First-principles data

wurtzite CdS (P63mc, hexagonal), +2% uniaxial strain along [0001] by AM05 => mean atomic volume 25 Å^3/atom [experiment: unstrained CdS (P63mc): volume = 25.12 Å³/atom (diffraction)]
Pd2 Pt1 Ti1 (Cmcm, orthorhombic) by SevenNet-0 (machine-learned potential) => lowest zone-centre optic mode frequency (negative when imaginary) 52.39 1/cm
Ca2 O3 V1 (Immm, orthorhombic), -0.8% uniaxial strain along [010] by HLE16 => net magnetic moment μ 0.0 μB per atom
In2GeS (R-3m) by PET-OMat-S (machine-learned potential) => lowest zone-centre optic mode frequency (negative when imaginary) 72.28 1/cm
O4 Si1 Ti1 (P63mc, hexagonal) by PBEsol+U => effective mass of electrons 3.25 m_e
Pt2SSe (P-4m2) by DFT (PBEsol) (remark: without LO-TO splitting) => maximum zone-center phonon frequency (no LO-TO splitting) 431 1/cm
Hf1 O4 Sn1 (I-4m2, tetragonal) by HSE06+BSE => binding energy of the first direct exciton 0.565 eV, lowest dipole-allowed exciton energy 4.614 eV, refractive index n at 589 nm with electron-hole interaction 2.012
ZnIn2Se4 (P-42m) by mBJ => effective mass of electrons 0.20 m_e
Ba1 Bi1 Li2 P1 (I4mm, tetragonal) by SOGGA => ΔH_f -0.7 eV per atom
NaCaTeI (R3m) by DFT (r2SCAN) => a-axis length 4.580 Å, unit-cell parameter c 22.49 Å, density ρ 3.872 g cm⁻³, average nearest-neighbor distance 3.161 Å
Cu2 Se4 Si1 Sr1 (I-42m, tetragonal) by MACE-MPA-0 (machine-learned potential) (remark: without LO-TO splitting) => maximum zone-center phonon frequency (no LO-TO splitting) 380 1/cm
Co4 Mo1 Ta1 (F-43m, cubic) by SevenNet-l3i5 (machine-learned potential) => ΔH_f -0.2 eV per atom
LaAl3 (R-3m) by DFT (PBEsol) => near-Fermi-level density of states (DOS, window half-width ≈ 0.4 eV) 0.401 states/eV per atom
Cs2 K1 La3 Se3 Te3 (P1, triclinic) by DFT (PBEsol) => mean atomic volume 37 Å^3/atom
Mg2Hf2Pd (I4/mmm) by HISS => theoretical band-gap energy 0.0 eV
chalcopyrite MgSiP2 by DFT (PBEsol) (remark: without LO-TO splitting) => maximum zone-center phonon frequency (no LO-TO splitting) 480 1/cm
La1 O3 Y1 (P2/m, monoclinic) by SevenNet-l3i5 (machine-learned potential) => ΔH_f -3.4 eV per atom
NaLi3B2F10 (C2/m) by HISS (remark: without LO-TO splitting) => maximum zone-center phonon frequency (no LO-TO splitting) 1134 1/cm
Cd1 O5 Sn4 (I-4m2, tetragonal) by mTASK => near-Fermi-level density of states (DOS, window half-width ≈ 0.2 eV) 0.352 states/eV per atom
Cu1 Hg1 (P-6m2, hexagonal) by hybrid DFT (HSE06) (remark: doubtful) => average band velocity magnitude at E_F 15.07 10⁵ m/s
Mg3BN3 (P63/m) by DFT (r2SCAN) => lowest zone-centre optic mode frequency (negative when imaginary) 238.2 1/cm, mean phonon thermal conductivity κ_ph at a temperature of 300 K 14.52 W m⁻¹ K⁻¹, lattice contribution to the thermal conductivity normal to the c axis at 300 K 14.56 W m⁻¹ K⁻¹, κ_ph ∥ c at 300 K 14.44 W m⁻¹ K⁻¹, direction-averaged lattice contribution to the thermal conductivity at 300 K with every element isotopically pure 14.96 W m⁻¹ K⁻¹
Bi2 O1 S2 (P4/nmm, tetragonal), +3% biaxial strain in the (110) plane by rVV10 => ΔE vs. the undeformed cell 16.38 meV atom⁻¹, avg. in-plane stress (+ = tension) 3.545 GPa
Hf1 Mg1 O5 Si1 (Cc, monoclinic), at 12 GPa by DFT (PBEsol) => theoretical lowest direct band-gap energy E_dir 4.511 eV
Mg3Pt6CoNi2 (C2/m) by DFT (r2SCAN) => near-Fermi-level density of states (DOS, window half-width ≈ 0.4 eV) 0.562 states/eV per atom, spin polarization near the Fermi level -40.14 %, highest Γ-point phonon frequency of the simulation cell 361.1 1/cm, max. atomic spin moment m_s 2.220 μ_B, mixing energy relative to MgPt2Ni and MgPt2Co in the Cmmm structure 0.165 meV atom⁻¹